DFT results

DFT-r2SCAN run on CaAuBi (P63mc) finished: lowest optical phonon at the zone centre (negative if imaginary) = 46.18 cm⁻¹
DFT (LDA) run on MoPAs (Cmc21) finished: formation energy = -0.49 eV per atom
BEEF-vdW run on HRhS2 (Pmn2_1), under biaxial strain of -1% in the (010) plane finished: energy relative to the unstrained cell = 1.728 meV/atom, mean in-plane stress, positive in tension = -1.539 GPa
DFT-PBEsol run on Sc4S3O3 (C2) finished: hole mass (harmonic mean over directions) = 0.647 m_e, shear modulus (Hill average) = 48.85 GPa, Young's modulus (Hill average) = 125.8 GPa, Poisson's ratio (Hill average) = 0.288, longitudinal speed of sound in a polycrystal = 7.143 km/s
DFT-r2SCAN run on WNi2 (Immm) (remark: without LO-TO splitting) finished: highest zone-center phonon = 266 cm⁻¹
DFT-HSE06 run on paramontroseite VO2, under biaxial strain of -2% in the (001) plane finished: magnetic moment = 0.33 μB per atom
r²SCAN+rVV10 run on ScZrO (P4/nmm) finished: calculated band gap = 0.00 eV
DFT-HSE06 run on α-cristobalite GeO2, under biaxial strain of -0.5% in the (100) plane finished: calculated smallest direct gap = 5.465 eV; vs experiment: unstrained GeO2 (rutile, P42/mnm): band gap = 4.68 eV (10 K, optical absorption)
MS2 run on ordered Sn0.125Si0.875 (R3) finished: volume = 19.4 Å³ per atom
MACE-MPA-0 (machine-learned potential) run on Nb2Ru3Sn2 (R3m) (remark: without LO-TO splitting) finished: highest zone-center phonon = 236 cm⁻¹
SOGGA run on Ag2HgPbS2Te2 (Fmm2) finished: calculated band gap = 0.00 eV
HSE12s run on D019 MoRh3 (P63/mmc) finished: calculated band gap = 0.00 eV
DFT-HSE06 run on Sr2Zn2BiSbF2 (P4mm) (remark: doubtful) finished: hole mass (harmonic mean over directions) = 0.261 m_e
r²SCAN+D3(BJ) run on TiSn2S6 (C2/m) (remark: doubtful) finished: electron effective mass = 0.99 electron masses
DFT-HSE06 run on Sr2AuAs (Fm-3m) finished: calculated band gap = 0.81 eV
HSE12 run on Ta2AsPO10 (P-4m2) (remark: doubtful: it includes the strain energy of another functional's geometry) finished: energy of mixing from TaPO5 and TaAsO5 in the P4/nmm structure = 13.54 meV/atom
DFT-r2SCAN run on AlAsO4 (I4_1/amd) finished: highest zone-centre vibration of the computed cell = 954.3 cm⁻¹
DFT-r2SCAN run on In3AlP3As (R3m) finished: static dielectric constant = 12.2
DFT (LDA) run on InGaZnO4 (R3m) finished: calculated smallest direct gap = 1.228 eV; vs experiment: InGaZnO4 (R-3m): band gap = 3.27 eV (powder, optical gap)
DFT-PBEsol run on HgZn3SeTe3 (Amm2) finished: bulk modulus = 49 GPa
DFT-r2SCAN run on Sc2SbSe (R-3m) finished: volume = 22.8 Å³ per atom
DFT (LDA) run on Ti2FeIr2PdAl2 (P-4m2) finished: density of states within about 0.2 eV of the Fermi level = 0.536 states/eV per atom, spin polarisation near the Fermi level = 33.71 %, largest spin moment on one atom = 0.645 μB
DFT-r2SCAN run on cubic spinel Ge3N4, uniaxially strained by -1.5% along [111] finished: energy relative to the unstrained cell = 3.891 meV/atom, uniaxial stress, positive in tension = -8.432 GPa
DFT-r2SCAN run on GeS2 (I-42d), +1.5% biaxial strain in the (001) plane finished: volume = 24.6 Å³ per atom; vs experiment: unstrained GeS2 (I-42d): volume = 22.88 Å³/atom (diffraction)